SevenNet-l3i5 (machine-learned potential) run on orthorhombic GaVS4 in Cmmm, at a pressure of 2.5 GPa finished: mean atomic volume = 18.8 Å³/atom
DFT-PBEsol run on rhombohedral CaCdC2O6 in R-3, +1% (10-10) biaxial strain finished: c = 16.65 angstrom, mass density = 3.785 g/cm3, nearest-neighbor distance averaged over all atoms = 1.501 angstrom, shortest center-to-vertex distance in the Ca coordination polyhedron = 2.347 angstrom, largest Ca–ligand distance in the first coordination shell = 2.359 angstrom, strain perpendicular to the (10-10) plane = -0.976 %
SCAN run on beta-gallium mononitride finished: electron effective mass = 0.16 mₑ [observed: electron mass = 0.15 m_e (zincblende)]
PET-OMat-S (machine-learned potential) run on monoclinic In6Al2N7P in Cm finished: E_f = -0.18 eV/atom
DFT-PBEsol run on monoclinic hafnium zirconate in Pc, under uniaxial strain of +0.75% in the [001] direction finished: electron effective mass = 1.46 mₑ
SevenNet-0 (machine-learned potential) run on tetragonal HfZr3S8 in P-42m (remark: doubtful: the cell is unstable against strain in DFT) finished: G_Hill = 18.76 GPa, VRH Young's modulus = 53.51 GPa, Poisson's ratio (Hill) = 0.426, longitudinal sound velocity v_l (polycrystalline) = 5.537 km/s, aggregate shear-wave velocity V_S = 1.987 km/s, Debye temperature (elastic) = 245.0 K
DFT-PBEsol run on tetragonal CuCrTe2 in P-4m2, under uniaxial strain of +2% in the [100] direction finished: mean atomic volume = 26.1 Å³/atom
HSE06@PBE run on Mg3ZnF8 in Pmmm finished: calculated direct band gap = 8.104 eV
vdW-DF run on ZrWAg2S4 in P3m1, at 0.5 GPa finished: calculated VBM–CBM gap = 0.00 eV
DFT (LDA) run on hexagonal Al4N3P in P-6m2 (remark: doubtful: it includes the strain energy of another functional's geometry) finished: E_f = -0.23 eV/atom
DFT-r2SCAN run on AgSn2 in Fm-3m finished: elastic constant C11 = 81.00 GPa, elastic constant C12 = 56.00 GPa, elastic constant C44 = -0.39 GPa
HSE06@PBE run on rhombohedral GaAl3O6 in R-3, -2% (0001) biaxial strain finished: calculated direct band gap = 6.826 eV [observed: GaAl3O6 (alloy, R-3c): band gap = 7.88 eV (film, XPS energy-loss onset)]
DFT-PBE run on tetragonal Sr2ZrNbO6 in I4/m finished: calculated VBM–CBM gap = 0.00 eV
DFT-PBEsol run on tetragonal NiPdGe in P4/nmm finished: mean atomic volume = 13.3 Å³/atom
GW (G0W0 from PBE) run on HfZrTiSiO8 in I-4m2, +2% biaxial strain in the (110) plane finished: calculated direct band gap = 5.666 eV
DFT-PBEsol run on tetragonal La2ScTiO6 in P4/mmm, at a pressure of 6 GPa finished: density of states within about 0.2 eV of the Fermi energy = 0.458 states/eV per atom
DFT-PBEsol run on orthorhombic dicalcium ruthenate in Cmce, -2% (001) biaxial strain finished: magnetization M = 0.16 Bohr magnetons per atom
DFT-r2SCAN run on hcp aluminium in P6_3/mmc, relaxed from hcp finished: aggregate shear-wave velocity V_S = 3.274 km/s, Debye temperature (elastic) = 435.3 K [observed: Al (Fm-3m): transverse speed of sound = 3.13 km/s (at 5 MHz), Debye temperature = 394 K (moderate-temperature value)]
DFT-PBEsol run on tetragonal rutile tin(IV) oxide, under uniaxial strain of -1% in the [100] direction finished: c = 3.220 angstrom, mass density = 6.846 g/cm3, nearest-neighbor distance averaged over all atoms = 2.064 angstrom, shortest center-to-vertex distance in the O coordination polyhedron = 2.064 angstrom, largest O–ligand distance in the first coordination shell = 2.073 angstrom, average strain perpendicular to the loading direction = 0.383 % [observed: unstrained SnO2 (cassiterite, P42/mnm): density = 7.02 g/cm³ (mean value for mineral); unstrained SnO2 (tetragonal, P42/mnm): a = 4.738, c = 3.187 Å]
PBEsol+SOC run on trigonal HfMoN2 in P-3m1 finished: Fermi-surface average of v_F = 3.769 10⁵ m/s
DFT-PBEsol run on Ge5SiN8 in R-3m, -2.4% uniaxial strain along [1-100] finished: electron effective mass = 0.37 mₑ
DFT-r2SCAN run on rhombohedral Mo6SbS8 in R-3, +4.5% biaxial strain in (0001), no Poisson relaxation finished: density of states within about 0.4 eV of the Fermi energy = 0.463 states/eV per atom, energy relative to the unstrained structure = 31.16 meV per atom, average in-plane stress (tensile positive) = 5.063 GPa
MACE-MPA-0 (machine-learned potential) run on TaZrSi2 in R-3m (remark: without LO-TO splitting) finished: ω_max(Γ) = 347 cm-1
rSCAN run on tetragonal BaAl2ZrO6 in I-42m finished: E_f = -3.16 eV/atom